First-principles data

Co3Pd (space group No. 123) by DFT-PBE => density of electronic states g(E) within roughly 0.2 eV on either side of the Fermi level 1.120 states/eV per atom, average electron speed at the Fermi level 3.129 10⁵ m/s, near-EF spin polarization -71.76 %, largest single-site spin moment (m_max) 1.792 μB
GeSi2 (space group No. 12), ε_[100] = +3.6%, uniaxial by GFN1-xTB (tight binding) => strain energy Es 10.85 meV/atom, tension-positive uniaxial stress 4.179 GPa
Bi2Te2Se (space group No. 160), +1.6% [1-100] uniaxial strain, lateral dimensions fixed by PBE+D3(BJ) => electron effective mass 0.11 m0
MnFeCo2 (space group Imm2) by DFT-PBEsol => longest center-to-vertex distance in the Fe coordination polyhedron 2.844 Å
wurtzite SiC, input structure: wurtzite (B4) by DFT-r2SCAN => theoretical band gap Eg 2.66 eV [measured: band gap 3.33 eV (optical)]
L12 Ni3Si, -1% biaxial strain parallel to (001) by GFN1-xTB (tight binding) => minimum optical phonon frequency ω_min at the Γ point (imaginary modes negative) -37.91 1/cm
Ba2TiSnO6 (space group No. 123), +1% biaxial strain parallel to (001) by DFT-PBE => electron effective mass 0.28 m0
Mg3CdHg2Te6 (space group No. 6) by PW91 (remark: doubtful: it includes the strain energy of another functional's geometry) => heat of formation -0.59 eV/atom
ZrTe2 (space group No. 164), +0.75% biaxial strain parallel to (0001) by PBE+D3(BJ) => density of electronic states g(E) within roughly 0.2 eV on either side of the Fermi level 0.329 states/eV per atom, average electron speed at the Fermi level 5.142 10⁵ m/s, strain energy Es 0.866 meV/atom, average of the two in-plane principal stresses (tension taken as positive) 0.624 GPa
ordered Sr0.5Ca0.5RuO3 (space group No. 121) by DFT-PBEsol => magnetization M 0.33 μB/atom
wurtzite CuI (space group No. 186) by DFT-PBE (remark: doubtful) => relative permittivity εr (electronic contribution, averaged over directions) 6.228, n∞ (orientational average) 2.496 [measured: CuI (F-43m): electronic permittivity 5.5 (optical dielectric constant); CuI (cubic, F-43m): refractive index 2.346 (at 589 nm)]
HfVTiN3 (space group No. 156) by PET-OMat-S (machine-learned potential) => minimum optical phonon frequency ω_min at the Γ point (imaginary modes negative) 121.3 1/cm